| compound | symmetry | system | expt. | theory | remark | result |
|---|---|---|---|---|---|---|
| tetragonal InMn2CuS4 | I-42m, No. 121 | lattice fixed to that of CuMn2InSe4 | - | DFT-PBEsol | - | net spin moment 0.00 μB/atom |
| HfTa2N | P4/nmm | at 2 GPa | - | DFT-r2SCAN | - | V/N 15.0 Å³ per atom |
| orthorhombic Pt2Si | Immm, No. 71 | lattice fixed to that of Cu2Si | - | DFT (LDA) | - | D(E) averaged from about 0.2 eV below to about 0.2 eV above EF 0.587 states/eV per atom |
| cubic PtPdTi6 | Pm-3, No. 200 | biaxial ε∥ = +1.5%, (110) plane | - | DFT-HSE06 | - | theoretical energy gap 0.00 eV |
| rhombohedral Al6GaP4As3 | R3m, No. 160 | - | - | DFT-r2SCAN | - | mh* (harmonic average over directions) 0.360 m₀; Hill-averaged shear modulus GH 49.25 GPa; E_VRH 123.4 GPa; elastic constant C11 158.2 GPa; elastic constant C12 50.77 GPa |
| orthorhombic Hg2STe | Pmn21, No. 31 | at 1.5 gigapascals | - | PET-OMat-S (machine-learned potential) | without LO-TO splitting | highest-frequency Γ mode without LO–TO splitting 244 cm-1 |
| CoNi3Fe2 | P2/m | - | - | SevenNet-l3i5 (machine-learned potential) | - | lowest ω_opt(Γ) (< 0 if imaginary) 89.34 cm-1 |
| hexagonal TiS | P-62m, No. 189 | - | TiS (R-3m): volume 14.86 Å³/atom (diffraction) | DFT-PBEsol | - | V/N 16.3 Å³ per atom |